1. Al2Na2Po3Te [Fmm2, no. 42]: vdW-DF-C09 volume 30 Å³ per atom
2. W2TaB2 [P4/mbm]: MS1 volume 12 Å³ per atom
3. Au2SbZn [R3m, no. 160]: DFT-HSE06 volume 21 Å³ per atom
4. Ag2GeSnSr [Imm2, no. 44]: DFT-r2SCAN volume 23 Å³ per atom
5. Ge2PbSn [P3m1, no. 156]: DFT-HSE06 volume 30 Å³ per atom
6. O2RbSc [R-3m, no. 166]: LDA+U volume 14 Å³ per atom [experiment: O2RbSc (P63/mmc): volume = 14.63 Å³/atom (diffraction)]
7. C3Nb5Ta [R3, no. 146]: PET-MAD-S 1.6 (machine-learned potential) volume 14 Å³ per atom
8. AlAsGa3P3 [Pmm2, no. 25]: r²SCAN+D3(BJ)-ATM volume 21 Å³ per atom
9. Mg2O3Zn [P-6m2, no. 187]: SCAN+rVV10 volume 11 Å³ per atom
10. O4PbSr3 [Pm-3m, no. 221]: DFT-r2SCAN volume 17 Å³ per atom
11. Mg6PtGa2 [P-62m]: MS-B86bl volume 20 Å³ per atom
12. FeMn2Ni [Pmm2, no. 25]: MACE-MPA-0 (machine-learned potential) volume 11 Å³ per atom
13. AgLaPd2Pt2 [Imm2, no. 44]: DFT-r2SCAN volume 18 Å³ per atom
14. SnPb3C2Ge2 [Pmm2], +1.6% biaxial strain in the (001) plane: DFT-PBEsol volume 24 Å³ per atom
15. AlAuCd2Se4 [I-42m, no. 121]: PET-MAD-S 1.6 (machine-learned potential) volume 26 Å³ per atom
16. I6InNa3 [R-3, no. 148]: r²SCAN+D3(BJ)-ATM volume 37 Å³ per atom